Calculated properties

* ZrGe (F-43m, cubic): r2SCAN meta-GGA ρ 4.746 g/cm3, average nearest-neighbor distance 2.650 Å, a-axis length 6.121 Å, closest interatomic contact involving zirconium 2.650 Å
* Li₂PtCl₆ (Fm-3m, cubic): DFT-LDA electron effective mass 0.46 m_0
* φ-AgIn2 (I4/mcm), +0.75% uniaxial strain along [001]: DFT-LDA N(E) within ~0.2 eV of EF 0.376 states/eV per atom
* Mg₂HgZn₂Se₅ (I-4m2, tetragonal): r2SCAN-L electron effective mass 0.15 m_0
* Ba₃CaRh₂O₈ (P-3m1, trigonal): HSE06 hybrid DFT (remark: doubtful: it includes the strain energy of another functional's geometry) ΔHf -1.8 eV/atom
* Sr₂LuBiO₆ (C2/m, monoclinic), +1.6% biaxial strain in the (010) plane, other dimensions held: r2SCAN meta-GGA (remark: doubtful) electron effective mass 0.43 m_0
* Cu₅Al₄ (I4/mmm, tetragonal), -3% uniaxial strain along [100], other dimensions held: MACE-MPA-0 (machine-learned potential) elastic strain energy 7.535 meV/atom, uniaxial stress (tension positive) -6.491 GPa
* B₅P₂NSb₂ (R3m, rhombohedral): DFT (PBEsol) ΔHf 0.3 eV/atom
* Fe₄IrRhSi₂ (P-4m2, tetragonal): DFT-LDA ΔHf -0.4 eV/atom
* Co₇Cu (Fm-3m, cubic): DFT-LDA net magnetization 1.3 μB/atom
* Sr₂FeIr₄Ge₃ (P-4m2, tetragonal), +1.5% uniaxial strain along [110]: MGGAC net magnetization 0.4 μB/atom
* ZrNbSe₃Te (Pm, monoclinic), -1.5% biaxial strain in the (001) plane: r2SCAN meta-GGA N(E) within ~0.4 eV of EF 0.469 states/eV per atom
* Pd₉CuSn₂ (P4/mmm, tetragonal), -1% uniaxial strain along [110]: r2SCAN meta-GGA volume per atom 15 Å³ per atom
* VRuCoNi (Pmmm): PET-OMat-S (machine-learned potential) shear modulus (VRH average) 127.1 GPa, polycrystalline Young's modulus (Hill) 320.9 GPa, Poisson's ratio (Voigt–Reuss–Hill average) 0.263, longitudinal wave speed cL in a polycrystal 6.493 km s⁻¹, S-wave velocity of the polycrystalline material 3.683 km s⁻¹, θD^el 533.3 K
* YAlO₃ (Pnma, orthorhombic): r2SCAN meta-GGA volume per atom 10 Å³ per atom; vs observed: YAlO3 (P63/mmc): volume 12.34 Å³/atom (diffraction)
* TlVF₆ (R-3, rhombohedral), on the lattice of TlCrF6: HSE06 hybrid DFT (remark: doubtful) calculated band gap Eg 3.0 eV
* Y₄AsP₂Se (P2/m, monoclinic): MS-PBEl calculated band gap Eg 0.0 eV
* FeSi-type RuSi (P213), +1.6% uniaxial strain along [110]: HSE06 hybrid DFT calculated band gap Eg 0.7 eV; vs observed: unstrained RuSi (P213): band gap 0.31 eV (activated resistivity)
* Ca3ScNP2 (Immm): r2SCAN+rVV10 hole effective mass (harmonic mean over directions) 0.265 m_0
* cubic SrMoO₃: r2SCAN meta-GGA Poisson's ratio (Voigt–Reuss–Hill average) 0.304, longitudinal wave speed cL in a polycrystal 7.245 km s⁻¹, S-wave velocity of the polycrystalline material 3.845 km s⁻¹, θD^el 550.8 K; vs observed: Debye temperature 510 K (polycrystal, 89% dense, from elastic constants, ultrasonic pulse-echo sound speeds)
* BaMg₅Au₂ (Immm, orthorhombic): DFT (PBEsol) volume per atom 24 Å³ per atom
* Co3Pd (P-6m2), spins ferromagnetic: HSEsol net magnetization 1.4 μB/atom
* ThSi2-type YSi2 (I41/amd), +2.4% biaxial strain in the (001) plane: r2SCAN-L volume per atom 19 Å³ per atom; vs observed: unstrained YSi2 (P6/mmm): volume 17.71 Å³/atom (diffraction)
* V₃Ag (Pm-3m, cubic): r2SCAN meta-GGA a-axis length 3.854 Å, ρ 7.563 g/cm3, average nearest-neighbor distance 2.725 Å, smallest first-neighbour distance of vanadium 2.725 Å, maximum first-shell bond length around vanadium 2.725 Å